First-principles data

formula & space group & system & theory & remark & result & lab value \\
\hline
Ba2GaTaO6 & Fm-3m & - & GGA-PBEsol & without LO-TO splitting & highest zone-center phonon 789 cm⁻¹ & - \\
MgCN2 & R-3m & - & PBE0 & - & theoretical band gap 5.9 eV & - \\
tetragonal Ga$_3$Y$_6$Mg$_2$Si & I4mm, tetragonal & -1.6% (001) biaxial strain & r²SCAN & - & volume 24 Å³ per atom & - \\
monoclinic Ge$_2$BiGaTe$_5$ & Cm, monoclinic & - & r²SCAN & - & volume 32 Å³ per atom & - \\
Ga3PAs2 & P3m1 & +1.5% uniaxial strain along [0001] & PBEsol on HSE06 bands with spin–orbit coupling & - & electron mobility at 300 K (mean over directions) 5524 cm²/(V s); electron mobility at 300 K (along the stress) 5711 cm²/(V s); electron mobility at 300 K (across the stress, on average) 5430 cm²/(V s); hole mobility at 300 K (mean over directions) 636.9 cm²/(V s); hole mobility at 300 K (along the stress) 183.9 cm²/(V s); hole mobility at 300 K (across the stress, on average) 863.4 cm²/(V s) & - \\
orthorhombic Al$_3$PtMoTi & Amm2, orthorhombic & - & r²SCAN & without LO-TO splitting & highest zone-center phonon 375 cm⁻¹ & - \\
1T-VS$_2$ & - & [11$\bar{2}$0]–[0001] shear strain: +1.12% & r²SCAN+D3(BJ) & - & lowest optical phonon at the zone centre (negative if imaginary) 137.4 cm⁻¹ & - \\
rhombohedral ordered In$_{0.2}$Al$_{0.8}$P & R3m, rhombohedral & at p = 1.5 GPa & r²SCAN & - & theoretical smallest direct gap 2.517 eV & - \\
HfTiAu2 & P4mm & -0.75% biaxial strain in the (001) plane & LDA & - & volume 17 Å³ per atom & - \\
trigonal HgB$_2$C$_8$N$_8$ & P$\bar{3}$m1, trigonal & -3% (0001) biaxial strain & r²SCAN+D3(BJ) & - & volume 16 Å³ per atom & - \\
CuBS2 & I-42d & -1% uniaxial strain along [110] & vdW-DF & - & theoretical smallest direct gap 2.065 eV & unstrained CuBS2 (I-42d): band gap 3.61 eV (powder, UV-Vis diffuse reflectance) \\
Ba2SrCaC4O12 & Pm & - & RS-DDH & - & theoretical smallest direct gap 8.569 eV & - \\
triclinic TlClBr$_2$ & P1, triclinic & - & HSE06+D3(BJ) & - & theoretical smallest direct gap 2.739 eV; shear modulus (Hill average) 6.98 GPa; Young's modulus (Hill average) 18.17 GPa; Poisson's ratio (Hill average) 0.300 & - \\
orthorhombic Zn$_2$MgSrF$_8$ & Cmmm, orthorhombic & - & PET-MAD-S 1.6+D3(BJ) (machine-learned potential) & - & formation energy -3.3 eV per atom & - \\
rhombohedral TlAgNa$_2$Cl$_6$ & R3, rhombohedral & - & HISS & doubtful & hole mass (harmonic mean over directions) 1.308 m_e & - \\
Zr2AlN3 & Immm & - & LDA & doubtful: it includes the strain energy of another functional's geometry & formation energy -2.1 eV per atom & - \\
scheelite-type LaAsO$_4$ & - & - & DD-r²SCANH & - & theoretical band gap 7.7 eV & - \\
MgCu2SiSSe3 & Cm & - & GGA-PBEsol & without LO-TO splitting & highest zone-center phonon 457 cm⁻¹ & - \\
ScCu2Zn & Fm-3m & - & optB88-vdW & - & density of states within about 0.2 eV of the Fermi level 0.659 states/eV per atom; mean Fermi velocity 4.691 10⁵ m/s & - \\
IrNiGe4 & P4/mmm & - & MACE-MPA-0 (machine-learned potential) & - & formation energy -0.2 eV per atom & - \\
trigonal ordered WS$_{1.25}$Se$_{0.75}$ & P3m1, trigonal & at p = 1 GPa & HSE06+D3(BJ) & without LO-TO splitting & highest zone-center phonon 465 cm⁻¹ & - \\
FeNiAl2 & P4/mmm & on the lattice of FePdAl2 & HSE06 & - & density of states within about 0.2 eV of the Fermi level 0.248 states/eV per atom; mean Fermi velocity 6.216 10⁵ m/s & - \\
rhombohedral ordered Mg$_{0.2}$Cd$_{0.2}$Zn$_{0.6}$S & R3m, rhombohedral & +2% biaxial strain in (0001), no Poisson relaxation & GGA-PBEsol & - & energy relative to the unstrained cell 7.885 meV/atom; mean in-plane stress, positive in tension 2.900 GPa & - \\
WRu & P4/nmm & - & MS1 & - & formation energy 0.1 eV per atom & - \\
tetragonal InPdCa$_2$ & P4/mmm, tetragonal & - & HSEsol & - & theoretical band gap 0.0 eV & - \\
tetragonal CoRuZrSc & P4mm, tetragonal & -2.4% (100) biaxial strain & r²SCAN & without LO-TO splitting & highest zone-center phonon 328 cm⁻¹ & - \\
Ni4Au & R-3m & at 8 GPa & EAM (force field) & - & volume 12 Å³ per atom & - \\
trigonal In$_3$PtPd$_2$ & P$\bar{3}$m1, trigonal & - & SevenNet-0 (machine-learned potential) & without LO-TO splitting & highest zone-center phonon 138 cm⁻¹ & - \\
trigonal ScLiSTe & P3m1, trigonal & - & HSE06 & - & theoretical smallest direct gap 2.268 eV & - \\
rhombohedral YRbK$_2$I$_6$ & R3, rhombohedral & - & GGA-PBEsol & doubtful: two programs disagree under PBEsol & electron effective mass 3.34 electron masses & - \\
B2 RhTi & - & - & r²SCAN & - & formation energy -0.8 eV per atom & RhTi (phase not stated): formation enthalpy -143 kJ/mol (calorimetry at 1400 K, high-temperature mixing calorimetry) \\
rhombohedral CaS & R3m, rhombohedral & - & GW (G₀W₀@r²SCAN) & - & theoretical band gap 4.5 eV & CaS (Fm-3m): band gap 4.4 eV (indirect) \\